BaCaSn2O6 (space group Fm-3m); MACE-MPA-0 (machine-learned potential); GH: 85.25 GPa; Hill-averaged Young's modulus: 213.3 GPa; single-crystal elastic constant C11: 268.4 GPa; single-crystal elastic constant C12: 80.22 GPa; single-crystal elastic constant C44: 79.81 GPa; ν (Hill average): 0.251
orthorhombic Fe₃CoNi₈ (space group Pmmm); PW91; magnetic moment: 1.27 Bohr magnetons per atom
WMoS3Se (space group P3m1), +1% biaxial strain in the (0001) plane; PBE+D3(BJ); energy difference ΔE with respect to the unstrained lattice: 2.856 meV per atom; avg. in-plane stress (+ = tension): 2.663 GPa
hexagonal NaInGeS₄ (space group P6₃), external pressure of 8 GPa; DFT-LDA (remark: doubtful); electron band mass: 0.38 m0
clinoenstatite (MgSiO3) (space group P21/c), +0.8% biaxial strain in the (010) plane; HSEsol; computed minimum direct band gap: 6.548 eV; vs expt.: unstrained MgSiO3 (enstatite, Pbca): band gap 8.8 eV (300 K, normal-incidence specular reflectance)
cubic YDy₃Ni₄Sb₄ (space group P4̄3m), external pressure of 12 GPa; HSEsol; highest spin magnetic moment among all atomic sites: 5.014 μB
tetragonal Na₄MnN₂S (space group P4/mmm), external pressure of 6 GPa; DFT (PBEsol); cell volume per atom: 13.9 Å³/atom
orthorhombic Sn₂HfTiO₆ (space group Amm2); PET-MAD-S 1.6 (machine-learned potential); cell volume per atom: 13.6 Å³/atom
trigonal Mg₆S₄TeSe (space group P3), (0001) biaxial strain, ε∥ = -3.6%, ε⊥ = 0; DFT (PBEsol) (remark: doubtful); hole effective mass (harmonic mean over directions): 0.655 m0
tetragonal ordered Zr₀.₅Ti₀.₅S₂ (space group P4/nbm), P4/nbm before relaxation; DFT (PBE); computed minimum direct band gap: 0.308 eV
orthorhombic CoInFeO₄ (space group Imma); PBE+U; cell volume per atom: 12.1 Å³/atom
zinc-blende LiI (space group F-43m); r2SCAN meta-GGA; cell volume per atom: 32.9 Å³/atom; vs expt.: LiI (Fm-3m): volume 27.00 Å³/atom (diffraction)
tetragonal PbZrO₂Se (space group P4/mmm); HSE06 hybrid DFT; computed minimum direct band gap: 1.628 eV
ordered WS₁.₅Se₀.₅, two-dimensional (2D) nanosheet; DFT-LDA (remark: doubtful); ionization energy: 5.58 eV
monoclinic ordered Ge₀.₂₅Si₀.₇₅O₂ (space group C2), (001) plane strained biaxially by +2%; PBE+D3(BJ); electron band mass: 0.62 m0
trigonal Sn₂PbSeTe₂ (space group P3m1); SevenNet-0 (machine-learned potential); K0: 39 GPa